Computed values

Calculations on La1 O7 Sc1 Si2 (No. 5) with PBE yield a calculated band gap of 4.76 eV.

With r²SCAN, we obtain for Mo2 N5 Si2 V1 (No. 160) (uniaxial strain ε = -1.5% along [0001]) a calculated band gap of 0.00 eV.

Calculations on the strontium boride SrB<sub>6</sub> (No. 221) (uniaxial strain ε = -1.6% along [110]) with PBEsol yield a calculated band gap of 0.00 eV. In experiments on unstrained SrB6 (cubic hexaboride (CaB6 type), Pm-3m), the band gap is 1.0 eV (20 K, ARPES).

Calculations on a two-dimensional (2D) nanosheet of tin selenide SnSe<sub>2</sub> with PBE yield a calculated band gap of 0.80 eV.

Calculations on PbTiO4 (Cmmm) (+2.4% biaxial strain in the (001) plane) with GLLB-SC yield a calculated band gap of 2.36 eV.

With GW (G0W0 from PBE), we obtain for the lithium carbide LiC (No. 71) ((010) plane strained biaxially by +3%, remaining dimensions unchanged) a calculated band gap of 5.44 eV.

Calculations on α-Nb<sub>2</sub>C (No. 62) (uniaxial strain ε = +0.8% along [010]) with PBEsol yield a calculated band gap of 0.00 eV. Experiment gives unstrained NbC0.5 (alloy, orthorhombic) a band gap of 0 eV (a metal, no gap).

With HSE06@PBE, we obtain for the gallium aluminum nitride Ga<sub>5</sub>Al<sub>3</sub>N<sub>8</sub> (No. 8) ((001) plane strained biaxially by +1.2%) a calculated band gap of 3.64 eV.

Calculations on the hafnium tantalum aluminum carbide HfTaAlC (No. 164) (uniaxial strain ε = +1.2% along [0001]) with PBE yield a calculated band gap of 0.00 eV.

With GLLB-SC, we obtain for S2 Se1 Zn3 (No. 119) ((001) plane strained biaxially by -1.5%) a calculated band gap of 3.04 eV.

Calculations on the cadmium zinc sulfide CdZn<sub>3</sub>S<sub>4</sub> (No. 215) with HSE06@PBE yield a calculated band gap of 2.93 eV. In the lab, Cd0.25Zn0.75S (alloy, P63mc) shows a band gap of 3.2 eV (film, optical absorption).

With HSE06@PBE, we obtain for monoclinic WO<sub>3</sub> (No. 14) (at 4 gigapascals) a calculated band gap of 3.10 eV. In experiments on WO3 (P21/c), the band gap is 2.7 eV (n-type).